Simulation summary

| crystal | space group | case | observed | theory | remark | result |
|---|---|---|---|---|---|---|
| ordered LiTa₀.₅Nb₀.₅S₃ | #146 | -1% (0001) biaxial strain | - | PBE | - | out-of-plane strain normal to (0001) 0.727 % |
| ordered Hg₀.₅Zn₀.₅Se₀.₅Te₀.₅ | #160 | +1.2% (0001) biaxial strain | - | PBE | - | volume 30.4 Å^3/atom |
| FeNbSe4 | P2/m | - | - | rev-vdW-DF2 | - | volume 20.3 Å^3/atom |
| PbSrP | #187 | at p = 6 GPa | - | LDA | - | density of states within about 0.2 eV of the Fermi energy 0.387 states/eV per atom; average band velocity magnitude at E_F 6.271 10⁵ m/s |
| Li2MnPtO4 | P2/c | - | - | PBE+U | - | volume 10.3 Å^3/atom |
| SnMgGe₂Sb₄ | #8 | uniaxial strain ∥ [010]: -3% | - | r2SCAN | - | density of states within about 0.2 eV of the Fermi energy 0.337 states/eV per atom; uniaxial stress (tension positive) -3.436 GPa |
| Sc2GeSb2S7 | P-3m1 | - | - | PBEsol | - | computed E_gap 0.64 eV |
| MgAgAsS₃ | #9 | - | - | PBE | - | electron effective mass 0.54 m0 |
| CrMnSi2 | P21 | - | - | PBE | - | length of lattice vector a 4.577 Å; b lattice parameter 4.544 Å; c 4.585 Å; mass density 5.680 g/cm3; mean NN distance 2.307 Å; β (conventional cell) 90.54 degrees |
| TiLaO₂Se | #123 | - | - | PBEsol | - | formation enthalpy -2.39 eV per atom |
| ZnAu2PbSn2 | R3m | - | - | r2SCAN | - | volume 24.3 Å^3/atom |
| Ru₅Pt | #164 | - | - | MACE-MPA-0 (machine-learned potential) | - | formation enthalpy 0.09 eV per atom |
| ordered Al₀.₅Ga₀.₅N | #160 | - | - | PET-OMat-S (machine-learned potential) | without LO-TO splitting | highest phonon wavenumber at q = 0 (without LO–TO splitting) 693 cm-1 |
| FeCO3 | R-3c | at 5 GPa | - | LDA | without LO-TO splitting | highest phonon wavenumber at q = 0 (without LO–TO splitting) 1432 cm-1 |
| NiCo₂Fe₃ | #123 | - | - | PBE | - | density of states within about 0.2 eV of the Fermi energy 1.057 states/eV per atom; spin polarization ratio near the Fermi energy -70.10 %; maximum atom-resolved spin moment 2.824 Bohr magnetons |
| tin antimonide | #191 | - | SnSb (Fm-3m): volume = 28.79 Å³/atom (diffraction) | r2SCAN | - | volume 28.1 Å^3/atom |